| compound | symmetry | system | theory | remark | result | experiment |
|---|---|---|---|---|---|---|
| Y2N | R-3m | (10-17) face | r²SCAN+rVV10 | - | work function φ 2.95 eV | - |
| Mg3HgS4 | P-43m | - | a model fitted to full electron-phonon transport (PBEsol, on bands fitted to HSE06's, with spin-orbit coupling) | - | maximum p-type power factor (direction-averaged, from a model fitted to full matrix elements) 7.4 μW/(cm K²) | - |
| Ta5Mo4B2 | Cmmm | - | r2SCAN | - | elastic shear modulus 111 GPa; Young's modulus 291 GPa | - |
| NF3·HF | Cm | - | HSE06 | - | theoretical E_g (direct) 8.22 eV | - |
| Dy9S8F11 | Imm2 | - | r²SCAN+rVV10 | - | ρ 7.57 g cm⁻³; formation energy with respect to competing phases 38 meV atom⁻¹ | - |
| AgMg2AlTe4 | I-4 | wavelength: 355, thickness: 2000, diameter: 80, bias: 5, gap: HSE06, bands: semilocal | a photodiode's simulation (drift-diffusion, with HSE06's gap and AMSET on r²SCAN's bands) | - | photodiode 3 dB bandwidth 11.13 GHz; photodiode quantum efficiency (QE) at 355 nm 100 %; product of 3 dB bandwidth and QE 11.13 GHz; saturation photocurrent per unit area 610.4 A/cm² | - |
| K2HgZn2GeTe6 | C2/c | - | r²SCAN+rVV10 | - | net magnetic moment μ 0.00 μB/atom | - |
| CuBeF4 | C2/c | - | r²SCAN+U | - | incompressibility 46 GPa | - |
| Ag3AuGa4Te8 | P222_1 | - | r²SCAN+rVV10 | - | κ_L along a at room temperature (BTE, r2SCAN) 0.56 W/mK; component of the lattice thermal conductivity tensor along b at room temperature (DFT-r2SCAN, BTE) 0.57 W/mK; phonon thermal conductivity along the c axis at room temperature from r2SCAN Boltzmann transport calculations 0.54 W/mK; Λ_50 at room temperature (phonon BTE, r2SCAN) 24.1 nm; isotope-pure κ_ph at room temperature, averaged over directions (BTE, r2SCAN) 0.56 W/mK; relative weight of four-phonon processes in the scattering of heat-conducting phonons at room temperature (r2SCAN Boltzmann transport) 22.8 % | - |
| LaY7O12 | C2/c | (011) face | r2SCAN | - | surface energy per unit area 1.00 J/m2 | - |
| NbReSe4 | Pmma | temperature: 300 | r²SCAN+rVV10 | - | lattice thermal conductivity along the most conductive direction at room temperature (BTE, r2SCAN) 36.09 W/mK; isotope-pure κ_ph at room temperature, averaged over directions (BTE, r2SCAN) 24.88 W/mK; relative weight of four-phonon processes in the scattering of heat-conducting phonons at room temperature (r2SCAN Boltzmann transport) 2.6 %; Λ_50 at room temperature (phonon BTE, r2SCAN) 113.4 nm; κ_L along a at room temperature (BTE, r2SCAN) 2.44 W/mK; component of the lattice thermal conductivity tensor along b at room temperature (DFT-r2SCAN, BTE) 36.09 W/mK | - |
| ScNb4C4N | I4/mmm | spin-orbit: if heavy | linear response in r²SCAN | - | electron-phonon coupling constant 0.90 | - |
| olivine-type Mg2SnSe4 | - | - | r²SCAN+rVV10 | - | incompressibility 48 GPa | - |
| NbNOF6 | R3 | (3-2-12) face | r²SCAN+rVV10 | perhaps lowered by a distortion | surface energy per unit area 0.12 J/m2 | - |
| beta-potassium silyl | - | - | HSE06 | - | theoretical band gap 2.83 eV | - |
| V3PtN | Pm-3m | - | r2SCAN | - | mean absorption cross section per unit volume of a small sphere in water at wavelengths from 400 to 700 nm 12.3 μm² per μm³ | - |
| BaLu2PdO5 | Pnma | temperature: 300 | r2SCAN | - | lattice thermal conductivity along the most conductive direction at room temperature (BTE, r2SCAN) 2.49 W/mK; isotope-pure κ_ph at room temperature, averaged over directions (BTE, r2SCAN) 2.22 W/mK; relative weight of four-phonon processes in the scattering of heat-conducting phonons at room temperature (r2SCAN Boltzmann transport) 9.0 %; Λ_50 at room temperature (phonon BTE, r2SCAN) 19.3 nm; κ_L along a at room temperature (BTE, r2SCAN) 2.21 W/mK; component of the lattice thermal conductivity tensor along b at room temperature (DFT-r2SCAN, BTE) 2.49 W/mK | - |
| Mg4NiO5 | P6_3/mmc | - | r²SCAN+U | - | elastic shear modulus 121 GPa; Young's modulus 295 GPa | - |
| BaMg2V2O8 | R-3 | temperature: 300 | Boltzmann equation in PET-MAD, on a structure that the potential relaxed and DFT didn't | - | relative weight of the Wigner coherence term in κ_lat at room temperature (BTE with an ML interatomic potential) 12.82 %; fraction of the scattering of heat-carrying phonons arising from four-phonon (4ph) processes at room temperature in a Boltzmann transport calculation with a machine learning interatomic potential (MLIP) 8.6 %; phonon mean free path at 50% cumulative lattice thermal conductivity at room temperature (BTE, machine-learning potential) 8.1 nm; κ_lat (a axis, 300 K, MLIP-BTE) 4.02 W/mK; κ_ph,b (300 K, MLIP + BTE) 4.02 W/mK; MLIP-based BTE lattice thermal conductivity along c at room temperature 1.92 W/mK | - |
| PtAuInBi | P3m1 | - | r2SCAN | - | formation energy -0.29 eV per atom | - |
| β-YPS | - | temperature: 300 | HSE06 | - | lattice thermal conductivity along the most conductive direction at room temperature from the Boltzmann transport equation with HSE06 11.50 W/mK; mean lattice contribution to the thermal conductivity at room temperature with all elements monoisotopic (Boltzmann equation, HSE06) 9.32 W/mK; τ_4ph⁻¹/τ_tot⁻¹ for heat-carrying phonons at room temperature (HSE06, Boltzmann equation) 14.3 %; thermal-conductivity-weighted median phonon mean free path at room temperature from HSE06 BTE calculations 46.8 nm; HSE06 lattice thermal conductivity in the a direction at room temperature from the phonon BTE 11.49 W/mK; b-axis lattice thermal conductivity at room temperature (HSE06, phonon BTE) 7.18 W/mK | thermal conductivity = 5.4 W/(m K) (295 K) |
| Fe3Co | P4/mmm | - | r2SCAN | - | elastic shear modulus 106 GPa; Young's modulus 270 GPa | - |
| Be3MoN4 | P-43m | - | r2SCAN | - | V/N 8.8 A^3/atom | - |
| TiGeO4 | Cmmm | temperature: 300 | Boltzmann equation in PET-MAD, on a structure that the potential relaxed and DFT didn't | - | average κ_L at room temperature (MLIP, BTE) 17.83 W/mK; lattice thermal conductivity along the most conductive direction at room temperature from the Boltzmann transport equation with a machine-learned potential 25.04 W/mK; lattice contribution to the thermal conductivity at room temperature, minimized over direction (Boltzmann equation, ML interatomic potential) 12.71 W/mK; ratio of largest to smallest principal lattice thermal conductivity at room temperature from the phonon Boltzmann equation with a machine-learnt potential 1.97; isotopically pure mean κ_L at room temperature (MLIP, BTE) 18.11 W/mK; mean relative phonon linewidth at room temperature (BTE, machine-learning potential) 2.46 % | - |